Computed values

GGA-PBEsol gives Na2FeC5N6H4O3 [Pnnm] (remark: doubtful) a direction-averaged hole mass mh (harmonic mean) of 5.355 m_e.
HSE06+D3 predicts that monoclinic C5H5FIN [P21/m] (remark: doubtful) has a direction-averaged hole mass mh (harmonic mean) of 2.329 m_e.
r2SCAN+D3(BJ) predicts that tetragonal YLiO2 [P4/nmm] (lattice parameters set to LiBiO2 values) (remark: doubtful) has a direction-averaged hole mass mh (harmonic mean) of 3.155 m_e.
rev-vdW-DF2 predicts that monoclinic TeAsI [C2/m] has a direction-averaged hole mass mh (harmonic mean) of 0.729 m_e.
r²SCAN predicts that Pb3Be3S2Se4 [Cm] (-0.75% uniaxial strain along [010]) has a direction-averaged hole mass mh (harmonic mean) of 0.608 m_e, a median optical excitation energy of 4.832 eV, an elastic strain energy of 0.326 meV/atom and a longitudinal stress in uniaxial tension (+) or compression (−) of -0.525 GPa.
r²SCAN predicts that rhombohedral NiPtHf2Ge2 [R3m] has a direction-averaged hole mass mh (harmonic mean) of 0.503 m_e, a Hill-averaged shear modulus GH of 77.23 GPa, a Hill-averaged Young's modulus of 199.7 GPa, a C11 of 266.2 GPa and a C12 of 112.8 GPa.
r2SCAN+SOC predicts that orthorhombic NbLa3O7 [Pnma] (under biaxial strain of +1.2% in the (100) plane) (remark: doubtful) has a direction-averaged hole mass mh (harmonic mean) of 3.290 m_e.
SG4 predicts that chalcopyrite AgGaS2 [I-42d] has a direction-averaged hole mass mh (harmonic mean) of 0.404 m_e.
r²SCAN gives monoclinic In3YLa2Te6 [C2/m] a direction-averaged hole mass mh (harmonic mean) of 0.208 m_e, a Hill-averaged shear modulus GH of 17.82 GPa, a Hill-averaged Young's modulus of 44.49 GPa, a polycrystalline Poisson's ratio ν (Hill average) of 0.248 and a longitudinal wave velocity of the polycrystalline aggregate of 3.076 km s⁻¹.
DFT-LDA gives triclinic C2H8ClNOGe [P-1] (under 1.5 GPa) a direction-averaged hole mass mh (harmonic mean) of 2.793 m_e.
GGA-PBEsol gives rhombohedral ZnHgMg3S5 [R3m] a direction-averaged hole mass mh (harmonic mean) of 0.458 m_e.
r2SCAN+D3(BJ) predicts that orthorhombic CI3F [Pnma] (under 4.5 GPa) (remark: doubtful) has a direction-averaged hole mass mh (harmonic mean) of 0.801 m_e.
mBJ predicts that orthorhombic ZnGeN2 [Pna21] (+2.25% uniaxial strain along [100], other dimensions held) has a direction-averaged hole mass mh (harmonic mean) of 0.629 m_e.
r²SCAN gives rhombohedral SnSr2I6 [R-3m] a direction-averaged hole mass mh (harmonic mean) of 1.935 m_e.
mBJ predicts that monoclinic In4SiO8 [C2/m] (under 16 GPa) (remark: doubtful) has a direction-averaged hole mass mh (harmonic mean) of 5.744 m_e.
GGA-PBEsol predicts that cubic BaKP [F-43m] (under biaxial strain of -2.4% in the (110) plane) (remark: doubtful) has a direction-averaged hole mass mh (harmonic mean) of 1.206 m_e.
TASK gives tetragonal Pb2CaS3 [I4/mmm] a direction-averaged hole mass mh (harmonic mean) of 0.240 m_e.
r²SCAN gives tetragonal VIn2AsO8 [I-4] a direction-averaged hole mass mh (harmonic mean) of 1.956 m_e and a median optical excitation energy of 7.119 eV.
mTASK gives C4H4S2 [P21] (remark: doubtful) a direction-averaged hole mass mh (harmonic mean) of 4.565 m_e.
TM predicts that monoclinic ordered In0.4Al0.6N [C2/m] (under biaxial strain of +1% in the (001) plane) has a direction-averaged hole mass mh (harmonic mean) of 0.591 m_e.
r²SCAN gives orthorhombic AlMg2SbN4 [Pmn21] (-1.5% strain applied along the [001] axis) a direction-averaged hole mass mh (harmonic mean) of 1.482 m_e, an elastic strain energy of 1.942 meV/atom and a longitudinal stress in uniaxial tension (+) or compression (−) of -3.122 GPa.
r²SCAN gives monoclinic TaBiBa2O6 [C2/m] (remark: doubtful) a direction-averaged hole mass mh (harmonic mean) of 0.407 m_e.
TASK gives triclinic C4H8N3O4As [P1] (remark: doubtful) a direction-averaged hole mass mh (harmonic mean) of 6.810 m_e.
r²SCAN gives rhombohedral Al3In4PAs6 [R3m] a direction-averaged hole mass mh (harmonic mean) of 0.181 m_e.
r²SCAN gives chalcopyrite MgGeAs2 (under biaxial strain of +2.4% in the (100) plane) a direction-averaged hole mass mh (harmonic mean) of 0.192 m_e, an elastic strain energy of 7.127 meV/atom and an average in-plane normal stress (+ tensile, − compressive) of 1.911 GPa.
optB88-vdW predicts that Mg2C [Fm-3m] (-2.25% biaxial strain in the (001) plane) has a direction-averaged hole mass mh (harmonic mean) of 0.665 m_e.
HSE predicts that CaZrP2O8 [C2/m] (remark: doubtful) has a direction-averaged hole mass mh (harmonic mean) of 4.942 m_e.
SCAN+rVV10 gives ZrS3 [P21/m] a direction-averaged hole mass mh (harmonic mean) of 0.727 m_e. Measurements on it find a hole mass of 0.87 m_e (along b, nano-ARPES).
vdW-DF2 predicts that CaTiCl5 [C2/c] (remark: doubtful) has a direction-averaged hole mass mh (harmonic mean) of 3.712 m_e.
vdW-DF gives Ba2AuSe2Br [R-3m] (remark: doubtful) a direction-averaged hole mass mh (harmonic mean) of 2.157 m_e.
GGA-PBEsol predicts that palmierite-type Ba3Nb2O8 [R-3m] (-1% biaxial strain in the (0001) plane) has a direction-averaged hole mass mh (harmonic mean) of 1.456 m_e, an elastic strain energy of 1.280 meV/atom and an average in-plane normal stress (+ tensile, − compressive) of -0.991 GPa.
AM05 predicts that AlPTe2Se2 [P1] (remark: doubtful) has a direction-averaged hole mass mh (harmonic mean) of 0.732 m_e.